Calculated properties

We ran DFT-PBEsol on MgTe [Fm-3m] and found that its average volume per atom is 25.8 A^3/atom. Measurements on MgTe (P63mc) find a volume of 33.00 Å³/atom (diffraction). We ran PET-OMat-S (machine-learned potential) on Ti2S3O [Amm2] and found that its average volume per atom is 17.0 A^3/atom. When tetragonal Pb₂ScTaO₆ [#123] (at 8 GPa) is calculated with DFT-PBE, the average volume per atom is 13.2 A^3/atom. When trigonal MgZnO₂ [#156] (-0.8% biaxial strain in the (0001) plane) is calculated with PET-MAD-S 1.6 (machine-learned potential), the average volume per atom is 11.7 A^3/atom. When monoclinic SnGe₆Si₃ [#8] (+2.4% uniaxial strain along [100]) is calculated with MACE-MPA-0 (machine-learned potential), the average volume per atom is 23.6 A^3/atom. When TiNi2Cu [Fm-3m] is calculated with EAM (force field), the average volume per atom is 13.1 A^3/atom. We ran MACE-MPA-0 (machine-learned potential) on GeSi3O8 [Pmmm] and found that its average volume per atom is 8.5 A^3/atom. When wurtzite HgS [P63mc] (-3.6% uniaxial strain along [11-20]) is calculated with PET-MAD-S 1.6 (machine-learned potential), the average volume per atom is 25.9 A^3/atom. When unstrained HgS (F-43m) is measured, the volume is 25.05 Å³/atom (diffraction). We ran DFT-r2SCAN on cubic TiGeO₄ [#216] (at 6 GPa) and found that its average volume per atom is 21.5 A^3/atom. When orthorhombic Sc₂ZrO₅ [#36] is calculated with rigid-ion Morse (force field), the average volume per atom is 13.7 A^3/atom. We ran PET-OMat-S+D3(BJ) (machine-learned potential) on tetragonal SnSe₂ [#136] and found that its average volume per atom is 27.7 A^3/atom. Measurements on SnSe2 (P-3m1) find a volume of 25.74 Å³/atom (diffraction). We ran DFT-r2SCAN on PbOSe [P213] and found that its average volume per atom is 19.5 A^3/atom. When orthorhombic TaW₃S₈ [#25] (at 8 GPa) is calculated with PBE+D3(BJ), the average volume per atom is 16.0 A^3/atom. When B1 NaF is calculated with PET-MAD-S 1.6 (machine-learned potential), the average volume per atom is 12.1 A^3/atom. In the lab, it shows a volume of 12.44 Å³/atom (303 K, diffraction). When hexagonal PtAg [#187] is calculated with MACE-MPA-0 (machine-learned potential), the average volume per atom is 16.5 A^3/atom. We ran PET-OMat-S (machine-learned potential) on Sb [Pm-3m] and found that its average volume per atom is 29.6 A^3/atom. Experimentally, it has a volume of 31.55 Å³/atom (diffraction). When rhombohedral LiAsF₆ [#148] (+1% biaxial strain in the (10-10) plane) is calculated with DFT-PBE, the average volume per atom is 13.0 A^3/atom. When monoclinic Nb₂Mo₂CN₃ [#10] (-1% uniaxial strain along [010]) is calculated with DFT-PBE, the average volume per atom is 10.4 A^3/atom. We ran MACE-MPA-0 (machine-learned potential) on FeNiB2 [Pmc21] and found that its average volume per atom is 7.9 A^3/atom. When orthorhombic WMo [#65] (-3.6% biaxial strain in the (001) plane) is calculated with LAK, the average volume per atom is 15.6 A^3/atom. We ran PET-OMAD-S (machine-learned potential) on trigonal CaCd₂As₂ [#164] and found that its average volume per atom is 23.5 A^3/atom. In experiments on CaCd2As2 (P-3m1), the volume is 23.99 Å³/atom (diffraction). We ran DFT-PBEsol on Ti3Nb3Al2C4 [P-3m1] and found that its average volume per atom is 12.8 A^3/atom. We ran DFT-PBE on orthorhombic ZrNbCN [#25] and found that its average volume per atom is 12.1 A^3/atom. When trigonal Ti₃Mo₃C₄Si₂ [#164] is calculated with SevenNet-l3i5 (machine-learned potential), the average volume per atom is 12.1 A^3/atom.